Computed values

Calculations on LiCdCoF6 [P-31c, trigonal] (FM spin arrangement) with DFT-PBEsol yield a magnetic moment per atom of 0.4 Bohr magnetons per atom.
Calculations on ThCoZn4 [Cmcm, orthorhombic] with AM05 yield a density of states N(E) averaged over approximately EF ± 0.4 eV of 0.694 states/eV per atom.
With DFT (LDA), we obtain for MnHg2Te3 [Cm, monoclinic] a smallest first-neighbour distance of manganese of 2.610 angstrom and a distance from manganese to the furthest atom in its first coordination sphere of 2.663 angstrom.
Calculations on CaCr2Ge2O8 [P-3c1] with PBE+U yield a largest single-site spin moment (m_max) of 2.870 μB.
With revPBE, we obtain for Mg3VO4 [Pm-3m] a formation enthalpy of -2.3 eV/atom.
With PET-OMat-S (machine-learned potential), we obtain for FeCoTe2 [Imm2, orthorhombic] ((001) biaxial strain, ε = +2.4%) an average volume per atom of 19 Å³ per atom.
With mBJ, we obtain for Sc3TaO7 [C2221, orthorhombic] ((010) biaxial strain, ε = +1.6%) a calculated min. direct gap of 4.555 eV.
With rev-vdW-DF2, we obtain for Ti [Im-3m] an average volume per atom of 17 Å³ per atom. Experimentally, it has a volume of 17.68 Å³/atom (298 K, diffraction).
Calculations on InGaS2 [P-6m2] with SevenNet-0+D3(BJ) (machine-learned potential) (remark: without LO-TO splitting) yield a highest Γ-point phonon frequency of 320 cm⁻¹.
Calculations on W2CoCu [P4/mmm, tetragonal] with PET-OMat-S (machine-learned potential) yield a lowest q = 0 optical phonon frequency ν_opt (minus sign if imaginary) of 97.81 cm⁻¹.
Calculations on hexagonal close-packed nickel (uniaxial [1-100] strain of +1.6%, laterally clamped) with DFT (LDA) yield a magnetic moment per atom of 0.6 Bohr magnetons per atom. Experiment gives unstrained Ni (fcc, Fm-3m) a saturation moment per atom of 0.6 μB.
With DFT-PBEsol, we obtain for In7AlP8 [P-42m, tetragonal] a calculated min. direct gap of 0.791 eV.